{"formula": "rhombohedral TeS₂", "sg": "#166", "case": "(0001) biaxial strain, ε∥ = -3%, ε⊥ = 0", "xc": "r²SCAN+D3(BJ)", "computed band gap [eV]": 0.66}
{"formula": "Ga2AlIn2N5", "sg": "R3m", "xc": "r²SCAN+SOC", "computed band gap [eV]": 0.73}
{"formula": "tetragonal Co₄Al₃Ge", "sg": "#123", "case": "(001) plane strained biaxially by -3%", "xc": "GGA-PBEsol", "density of states within about 0.2 eV of the Fermi level [states/eV per atom]": 0.550, "spin polarisation near the Fermi level [%]": 1.00, "largest spin moment on one atom [μB]": 0.351, "energy relative to the unstrained cell [meV/atom]": 16.62, "mean in-plane stress, positive in tension [GPa]": -6.381}
{"formula": "tetragonal GaAl₂N₃", "sg": "#139", "case": "P = 10 GPa", "xc": "r²SCAN", "remark": "without LO-TO splitting", "highest zone-center phonon frequency [cm⁻¹]": 774}
{"formula": "TiV5Sb2", "sg": "P-4m2", "xc": "MACE-MPA-0 (machine-learned potential)", "formation energy [eV per atom]": -0.21}
{"formula": "GaBr", "sg": "Cmcm", "xc": "r²SCAN+D3(BJ)", "remark": "doubtful: it relaxed to a cell whose proportions differ from the given one's by over 8%", "highest zone-centre vibration of the computed cell [cm⁻¹]": 329.3}
{"formula": "orthorhombic AuS₂I", "sg": "#20", "xc": "r²SCAN+D3(BJ)", "formation energy [eV per atom]": -0.15}
{"formula": "trigonal InGa₃P₂As₂", "sg": "#156", "case": "P = 4 GPa", "xc": "GGA-PBEsol", "lowest optical phonon at the zone centre (negative if imaginary) [cm⁻¹]": 41.58}
{"formula": "MnTlSn", "sg": "I4mm", "xc": "HSE", "remark": "doubtful: it relaxed to a cell whose proportions differ from the given one's by over 8%", "elastic constant C44 [GPa]": -33.10, "largest spin moment on one atom [μB]": 4.567}
{"formula": "tetragonal PdInAgCu", "sg": "#99", "xc": "HSE", "density of states within about 0.2 eV of the Fermi level [states/eV per atom]": 0.279, "mean Fermi velocity [10⁵ m/s]": 10.15}
{"formula": "tetragonal Ti₂NiB₂", "sg": "#127", "xc": "r²SCAN", "volume [Å³ per atom]": 10.3}
{"formula": "C15 MgZn2", "sg": "Fd-3m", "xc": "HISS", "density of states within about 0.2 eV of the Fermi level [states/eV per atom]": 0.193}
{"formula": "tetragonal ordered Si₀.₅Ge₀.₁Sn₀.₄", "sg": "#119", "case": "P = 4 GPa", "xc": "PET-OMat-S (machine-learned potential)", "volume [Å³ per atom]": 25.1}
{"formula": "rhombohedral ZnSiN₂", "sg": "#166", "case": "uniaxial strain ∥ [0001]: +1.5%", "xc": "GLLB-SC", "computed smallest direct gap [eV]": 4.454}
{"formula": "ottemannite (Sn₂S₃)", "xc": "HSE", "volume [Å³ per atom]": 25.3, "experiment": "volume 23.34 Å³/atom (diffraction)"}
{"formula": "Zr2BC", "sg": "Amm2", "xc": "PET-MAD-S 1.6 (machine-learned potential)", "bulk modulus [GPa]": 180}
{"formula": "rhombohedral BiAlO₃", "sg": "#161", "xc": "DD-RSH-CAM", "computed band gap [eV]": 4.80}
{"formula": "triclinic ordered Sn₀.₂Ge₀.₇Si₀.₁", "sg": "#1", "xc": "MACE-MPA-0 (machine-learned potential)", "bulk modulus [GPa]": 62}
{"formula": "RbLi2TeF", "sg": "P4/mmm", "xc": "SevenNet-0 (machine-learned potential)", "remark": "without LO-TO splitting", "highest zone-center phonon frequency [cm⁻¹]": 296}
{"formula": "CaMnF6", "sg": "R-3", "case": "-4.5% uniaxial strain along [0001]", "xc": "HSE", "density [g/cm³]": 2.776, "mean distance to the nearest neighbour [Å]": 1.855, "shortest distance from Ca to its first shell of neighbours [Å]": 2.259, "longest distance from Ca to its first shell of neighbours [Å]": 2.259, "mean transverse strain [%]": 2.170, "experiment": "unstrained CaMnF6 (LiSbF6 type, R-3): density 3.07 g/cm³ (powder, X-ray density)"}
{"formula": "Ti4NiPd", "sg": "Cmmm", "xc": "EAM (force field)", "bulk modulus [GPa]": 126}
{"formula": "rhombohedral Ag₃AuSe₂", "sg": "#155", "xc": "PET-OMat-S (machine-learned potential)", "formation energy [eV per atom]": -0.07, "experiment": "Ag3AuSe2 (I4132): formation enthalpy -77.17 kJ/mol (powder, 298.15 K, EMF of solid-state galvanic cells)"}
{"formula": "orthorhombic Nb₂Pd₃Pt₃", "sg": "#21", "xc": "HSE", "density of states within about 0.4 eV of the Fermi level [states/eV per atom]": 0.360, "shear modulus (Hill average) [GPa]": 102.9, "Young's modulus (Hill average) [GPa]": 271.4, "highest zone-centre vibration of the computed cell [cm⁻¹]": 219.2, "energy of mixing from NbPd3 and NbPt3 in the I4/mmm structure [meV/atom]": -11.61, "Poisson's ratio (Hill average)": 0.319}
{"formula": "TaNbPt4Al6", "sg": "I4/mmm", "xc": "PET-OMat-S (machine-learned potential)", "lowest optical phonon at the zone centre (negative if imaginary) [cm⁻¹]": 56.98}
{"formula": "tetragonal CaBeSi₂As₄", "sg": "#82", "xc": "GGA-PBEsol", "remark": "doubtful", "mean electronic relative permittivity": 11.89, "long-wavelength refractive index (mean over directions)": 3.448}
{"formula": "D022 VPd3", "sg": "I4/mmm", "case": "-1% biaxial strain in the (001) plane", "xc": "HISS", "remark": "doubtful", "volume [Å³ per atom]": 14.9, "experiment": "unstrained VPd3 (I4/mmm): volume 14.34 Å³/atom (diffraction)"}
{"formula": "tetragonal Au₃InAl₂", "sg": "#123", "xc": "r²SCAN", "density of states within about 0.2 eV of the Fermi level [states/eV per atom]": 0.334, "Drude plasma energy (mean over directions) [eV]": 8.338, "Drude plasma energy (in the basal plane) [eV]": 8.572, "Drude plasma energy (along c) [eV]": 7.849, "resistivity times mean free path, ρλ (mean over directions) [10⁻¹⁶ Ω m²]": 9.031, "resistivity times mean free path, ρλ (in the basal plane) [10⁻¹⁶ Ω m²]": 8.544}
{"formula": "rhombohedral PdMgF₆", "sg": "#148", "case": "in the PdZnF₆ lattice", "xc": "GGA-PBEsol", "remark": "without LO-TO splitting", "highest zone-center phonon frequency [cm⁻¹]": 593}
{"formula": "tetragonal ZrCu₂Sn₂", "sg": "#139", "xc": "HSE", "volume [Å³ per atom]": 19.0}
{"formula": "trigonal BaCa₂P₂", "sg": "#164", "case": "uniaxial strain ∥ [11-20]: -1.5%", "xc": "r²SCAN", "static dielectric constant": 14.1}
{"formula": "Ga5P3As2", "sg": "Cm", "xc": "HSE", "computed band gap [eV]": 2.09, "experiment": "GaAs0.4P0.6 (alloy, F-43m): band gap 2.1 eV (300 K)"}
{"formula": "cubic V₆SiAs", "sg": "#200", "xc": "LAK", "formation energy [eV per atom]": -0.49}